Computed values

At the MACE-MPA-0 (machine-learned potential) level, Zr2NiCo3 (R-3m, No. 166) shows a shear modulus (Hill average) of 57.55 GPa, a Young's modulus (Hill average) of 155.5 GPa, an elastic constant C11 of 260.4 GPa, an elastic constant C12 of 143.6 GPa, an elastic constant C13 of 124.0 GPa and an elastic constant C33 of 259.2 GPa. At the DFT (PBEsol) level, Al2NP (P3m1, No. 156) (+0.5% biaxial strain parallel to (0001)) shows a lowest optical phonon at the zone centre (negative if imaginary) of 146.7 cm⁻¹. At the PET-OMat-S+D3(BJ) (machine-learned potential) level, KCuH3 (I4/mcm, No. 140) ([110] axis strained by +2.4%, remaining dimensions unchanged) shows a lowest optical phonon at the zone centre (negative if imaginary) of 102.7 cm⁻¹. According to DFT (PBE), Cd2HgS3 (P3m1, No. 156) has an elastic constant C33 of 86.37 GPa, an elastic constant C44 of 14.73 GPa, a longitudinal speed of sound in a polycrystal of 3.714 km/s and an elastic Debye temperature of 198.2 K. According to rev-vdW-DF2, ordered In0.5Ga0.5N (R-3m, No. 166) (remark: doubtful: the gap is so narrow that the bands may be inverted) has a mean electron effective mass of 0.38 m_e. At the PET-OMat-S (machine-learned potential) level, KTiSe2 (R3m) (-4.5% biaxial strain in the (0001) plane) shows an energy relative to the unstrained cell of 27.44 meV/atom and a mean in-plane stress, positive in tension of -4.010 GPa. According to DFT (PBEsol), Fe2Pt2PdNi (Cm, No. 8) (+2.4% axial strain in the [100] direction) has a net magnetic moment of 1.24 μB/atom. At the r2SCAN meta-GGA level, Al4C2Sn (R3m, No. 160) shows a formation energy of 0.05 eV/atom. At the DFT (PBEsol) level, Bi4PO4I (C2/m, No. 12) shows a volume of 19.3 Å³/atom. According to MACE-MPA-0 (machine-learned potential), ordered Zr0.5Ti0.5Si (Pmn21, No. 31) (+0.5% biaxial strain parallel to (001)) has a volume of 16.3 Å³/atom. At the revPBE level, ordered Ta0.125Nb0.875N (Fmm2, No. 42) (remark: doubtful: the average over energy may be far from the value at the Fermi level itself, and can even change the other way) shows a density of states within about 0.4 eV of the Fermi level of 0.118 states/eV per atom. At the DFT (PBEsol) level, K2Mg3Ga3 (R3m, No. 160) (+1.12% shear deformation between [11-20] and [1-100]) shows a density of states within about 0.2 eV of the Fermi level of 0.315 states/eV per atom, an energy relative to the unstrained cell of 0.101 meV/atom and a shear stress of 0.117 GPa. At the DFT (PBEsol) level, wurtzite AlSb (P63mc) shows an energy relative to the zinc blende structure of 3.14 meV/atom. At the DFT-LDA level, LiCo2GaO4 (C2/m) (at 4 GPa) (remark: doubtful) shows a density of states within about 0.2 eV of the Fermi level of 0.126 states/eV per atom. At the DFT (PBEsol) level, full-Heusler Co2FeSi shows a net magnetic moment of 1.36 μB/atom. Experimentally, it has a saturation moment per atom of 1.5 μB (L2_1 Heusler). At the MEAM (force field) level, rock-salt niobium(IV) carbide (Fm-3m, No. 225) (+1.6% biaxial strain parallel to (001)) shows a volume of 12.1 Å³/atom. In the lab, unstrained NbC (Fm-3m) shows a volume of 11.16 Å³/atom (diffraction). According to rev-vdW-DF2, WReS4 (P-6m2, No. 187) has a net magnetic moment of 0.06 μB/atom. According to PBE+D3(BJ), trigonal Se (P3221) (at 3 GPa) has a volume of 22.3 Å³/atom. In experiments on Se (P3121) at ambient pressure, the volume is 26.10 Å³/atom (diffraction). According to RPBE, half-Heusler LuPtBi (F-43m, No. 216) has a volume of 25.5 Å³/atom. According to r2SCAN meta-GGA, CdHgSSe (P3m1, No. 156) has a volume of 27.5 Å³/atom. According to DFT (PBEsol), TaW3C2 (P63/mmc, No. 194) (at 8 GPa) has a change in volume of -2.465 %. At the HSE06@PBE level, ordered W0.5Mo0.5Te2 (P-3m1, No. 164) (+1.5% biaxial strain in (0001), no Poisson relaxation) shows a calculated smallest direct gap of 1.328 eV. At the PET-OMAD-S+D3(BJ) (machine-learned potential) level, θ-Al2O3 (C2/m) (+4.5% uniaxial strain along [010]) shows an energy relative to the unstrained cell of 18.68 meV/atom and a uniaxial stress, positive in tension of 13.66 GPa. At the DFT (PBE) level, Ga2AlNP2 (Imm2, No. 44) (at 5 GPa) shows a longest distance from P to its first shell of neighbours of 2.307 Å and a change in volume of -4.515 %.